Q: What does DFT-LDA give for K3S4Sb in Cmc21, no. 36 ((001) biaxial strain, ε = -1%)?
A: The average electron effective mass is 0.46 m_e.

Q: What does DFT (PBE) give for ordered AlP0.8As0.2 in I-4, no. 82 ((001) biaxial strain, ε = -3%)?
A: The average electron effective mass is 0.33 m_e.

Task: estimate the optB88-vdW result for Rh2S7Sr3 in I4/mmm, no. 139 (remark: doubtful: it includes the strain energy of another functional's geometry).
Answer: formation energy from the elements -1.34 eV per atom

Q: What does DFT (PBEsol) give for NiZn5O6 in P3m1 (-1% biaxial strain in the (0001) plane)?
A: The spin polarisation near the Fermi level is -77.24 % and the mean in-plane stress σ_∥ (positive = tensile) is -1.726 GPa.

Task: estimate the vdW-DF result for C2Si2SnTi in P3m1, no. 156 (8 GPa) (remark: doubtful).
Answer: spin polarisation near the Fermi level 14.64 %

Task: estimate the DFT (PBEsol) result for Ba3Mn2N6Sr3 in P-6, no. 174 ((0001) biaxial strain, ε = +3%).
Answer: cell length a 8.150 Å, c 5.211 Å, ρ 4.812 g/cm3, average nearest-neighbor distance 2.124 Å, min. Mn–1NN distance 1.699 Å and maximum first-shell bond length around manganese 1.722 Å

In the lab, As2Ba4O (I4/mmm) shows a = 5.125 Å.
Q: What does DFT (PBEsol) give for anti-Ruddlesden–Popper As2Ba4O?
A: The cell length a is 5.152 Å, the c is 17.13 Å, the ρ is 5.222 g/cm3 and the average nearest-neighbor distance is 2.889 Å.

Task: estimate the DFT (PBE) result for TaCoAl2 in I4/mmm (remark: not the ground state).
Answer: DOS near E_F (about ±0.2 eV) 0.985 states/eV per atom, Fermi velocity averaged over the Fermi surface 2.729 10⁵ m/s, spin polarisation near the Fermi level -17.18 % and maximum atom-resolved spin moment 0.398 μ_B

Q: What does DFT (PBEsol) give for BaCo2CN in Fmmm?
A: The average volume per atom is 16.6 A^3/atom.

Q: What does DFT-LDA give for antifluorite Li2S in Fm-3m, no. 225 ((001) plane strained biaxially by +2%, remaining dimensions unchanged)?
A: The calculated E_g is 3.08 eV.

When NNb (Fm-3m) is measured, the Poisson's ratio is 0.26 (sound velocity) and the Debye temperature is 363 K (calorimetric, heat capacity). When NNb (hexagonal epsilon-NNb, P63/mmc) is measured, the longitudinal speed of sound is 8.77 km/s (ceramic, 300 K, ultrasonic interferometry) and the transverse speed of sound is 4.91 km/s (ceramic, 300 K, ultrasonic interferometry).
Task: estimate the r2SCAN meta-GGA result for delta-NNb.
Answer: ν_VRH 0.329, polycrystalline longitudinal elastic wave velocity v_l 7.723 km/s, aggregate shear-wave velocity V_S 3.902 km/s and θ_D from elastic constants 590.5 K

Q: What does MACE-MPA-0 (machine-learned potential) give for KInOSe in Pmm2 (+2.4% uniaxial strain along [100], other dimensions held)?
A: The ΔE vs. the undeformed cell is 3.131 meV atom⁻¹ and the applied uniaxial stress (σ > 0 for tension) is 1.587 GPa.

Q: What does DFT (PBE) give for Cr3P in I-42m, no. 121 ((110) biaxial strain, ε = -2%)?
A: The strain component in the direction normal to (110) is 1.551 %.

Q: What does DFT (PBE) give for AsBeK4P in R3m, no. 160 ([1-100], [0001] shear strain component = +2.25%)?
A: The ΔE vs. the undeformed cell is 0.226 meV atom⁻¹ and the shear stress τ is 0.097 GPa.

Task: estimate the r2SCAN0 result for Bi3Ge4ScTe10 in Pm, no. 6.
Answer: calculated minimum vertical band gap 1.774 eV

Task: estimate the PET-OMat-S (machine-learned potential) result for In5B2P4As3 in R3m.
Answer: formation energy from the elements 0.15 eV per atom

Task: estimate the DFT (PBE) result for CoHf2Ni3Si4 in C222, no. 21 ((001) biaxial strain, ε = +0.75%).
Answer: average volume per atom 13.7 A^3/atom

Q: What does PET-MAD-S 1.6 (machine-learned potential) give for In3La2PbSn2 in Pmmm, no. 47?
A: The lowest zone-center optical phonon frequency (negative if imaginary) is 40.13 cm-1.

Q: What does MACE-MPA-0 (machine-learned potential) give for TiSi3O8 in I-42d (I212121 order)?
A: The relative energy E_rel (reference: P-4m2 ordering) is -13.97 meV atom⁻¹.

When unstrained NiSi2 (Fm-3m) is measured, the volume is 13.17 Å³/atom (diffraction).
Q: What does MACE-MPA-0 (machine-learned potential) give for fluorite-type NiSi2 ((001) biaxial strain, ε = -1.2%)?
A: The average volume per atom is 13.3 A^3/atom.

Q: What does DFT-LDA give for CoCu3 in P63/mmc, no. 194?
A: The DOS near E_F (about ±0.2 eV) is 1.170 states/eV per atom, the spin polarisation near the Fermi level is -71.18 % and the maximum atom-resolved spin moment is 1.286 μ_B.

Q: What does DFT (PBE) give for AlNTi2 in P63/mmc, no. 194 ((10-10) plane strained biaxially by +1%, remaining dimensions unchanged)?
A: The DOS near E_F (about ±0.2 eV) is 0.478 states/eV per atom.

Q: What does HSE06@PBE give for Cd4SSeTe2 in Pm, no. 6 (1.5 GPa)?
A: The calculated minimum vertical band gap is 1.092 eV.

Measurements on unstrained SeSr (NaCl structure, Fm-3m) find a smallest direct gap of 4.47 eV (2 K, at X).
Q: What does WC give for rock-salt SeSr ((001) plane strained biaxially by +3%, remaining dimensions unchanged)?
A: The calculated minimum vertical band gap is 2.605 eV.

Task: estimate the MACE-MPA-0 (machine-learned potential) result for NiPt2Si4Ti in Pm, no. 6 (under uniaxial strain of +2.25% in the [010] direction, other dimensions fixed).
Answer: ΔE vs. the undeformed cell 3.423 meV atom⁻¹ and applied uniaxial stress (σ > 0 for tension) 3.260 GPa

Task: estimate the DFT (PBE) result for LaTaO4 in P-4m2 (remark: doubtful: it includes the strain energy of another functional's geometry).
Answer: formation energy from the elements -2.87 eV per atom

Task: estimate the PET-OMat-S+D3(BJ) (machine-learned potential) result for HfZrSe4 in I-4m2 (-1.5% uniaxial strain along [001]).
Answer: lowest zone-center optical phonon frequency (negative if imaginary) 33.19 cm-1

As measured, unstrained O2Sn (rutile, P42/mnm) has a band gap of 3.8 eV (powder, UV-vis-NIR diffuse reflectance).
Q: What does MS2 give for rutile O2Sn in P42/mnm, no. 136 (+3% [001] uniaxial strain)?
A: The calculated minimum vertical band gap is 1.183 eV.

Task: estimate the DFT (PBEsol) result for ThLa in Pm-3m (on the lattice of ThDy).
Answer: DOS near E_F (about ±0.2 eV) 1.929 states/eV per atom and Fermi velocity averaged over the Fermi surface 3.857 10⁵ m/s

Task: estimate the PET-OMat-S (machine-learned potential) result for CoHfNiSi2 in I-4m2, no. 119 ((110) biaxial strain, ε = +2.4%).
Answer: ΔE vs. the undeformed cell 15.89 meV atom⁻¹ and mean in-plane stress σ_∥ (positive = tensile) 7.711 GPa

Experiment gives unstrained NNaO2 (Imm2) a refractive index of 1.405 (single crystal, at 1014 nm, middle principal value).
Task: estimate the DFT (PBE) result for NNaO2 in Imm2, no. 44 (+2% [010] uniaxial strain).
Answer: lowest zone-center optical phonon frequency (negative if imaginary) 120.4 cm-1, orientationally averaged electronic relative permittivity ε_r,∞ 2.197 and directionally averaged long-wavelength refractive index 1.482

In experiments on Cs2O (R-3m), the band gap is 2.0 eV (n-type).
Q: What does HSE06@PBE give for Cs2O in R-3m, no. 166 ((0001) plane strained biaxially by -3%, remaining dimensions unchanged)?
A: The calculated E_g is 1.98 eV.